Within DFT-HSE06, rhombohedral LaK2RbBr6 [No. 146] (+0.5% equibiaxial strain in (0001)) is found to have a calculated smallest valence-to-conduction band gap at the same k-point of 5.775 eV.
Within MS-PBEl, rhombohedral CrMgF6 [No. 148] is found to have a N(E) within ~0.2 eV of E_F of 0.837 states/eV per atom, a spin polarization near the Fermi level of 100 % and a largest local magnetic moment (spin contribution) of 1.990 μ_B.
Within DFT-HSE06, rhombohedral Au2TlSb [No. 166] is found to have a N(E) within ~0.2 eV of E_F of 0.405 states/eV per atom and an average Fermi velocity of 10.89 10⁵ m/s.
Heusler Co2MnGe (uniaxial strain ε = +1.6% along [111]) was studied in PBEsol+DMFT, where its calculated E_gap equals 0.0 eV. Experimentally, unstrained Co2MnGe (L21 Heusler, Fm-3m) has a band gap of 0 eV (metallic, no gap).
Within DFT-r2SCAN, cubic Cu4PtHf [No. 216] is found to have a N(E) within ~0.2 eV of E_F of 0.412 states/eV per atom.
Within DFT-r2SCAN, orthorhombic Rh6Al2HfSc3 [No. 71] is found to have an incompressibility of 175 GPa.
Within DFT-PBEsol, monoclinic HgAg2SiS3Te [No. 8] is found to have a θ_D from elastic constants of 194.3 K.
Within r²SCAN+SOC, tetragonal ZrY2P3 [No. 139] is found to have a cell volume per atom of 21 A^3/atom.
monoclinic Mg6TeS5 [No. 8] was studied in rVV10, where its ω_max(Γ) of the simulation cell equals 382.0 cm^-1 and its mixing enthalpy with respect to R-3m MgTe and R-3m MgS equals 9.987 meV atom⁻¹.
monoclinic YSi (yttrium monosilicide) [No. 11] was studied in DFT-r2SCAN, where its unit cell dimension a equals 4.286 Å, its b-axis length equals 3.839 Å, its c equals 5.697 Å, its ρ equals 4.473 g/cm3, its average nearest-neighbor distance equals 2.727 Å and its average nearest-neighbor distance around Y (CN = 7) equals 3.012 Å. Measurements on YSi (Cmcm) find a density of 4.53 g/cm³ (X-ray).
Within r²SCAN+SOC, B2 GaRh [No. 221] is found to have a N(E) within ~0.2 eV of E_F of 0.381 states/eV per atom.
Within PET-MAD-S 1.6 (machine-learned potential), tetragonal ordered Mg0.5Zn0.5Te [No. 115] (uniaxial strain ε = -1.2% along [001]) is found to have a strain energy E_s of 0.434 meV atom⁻¹ and a σ_uniaxial (tensile > 0) of -0.368 GPa.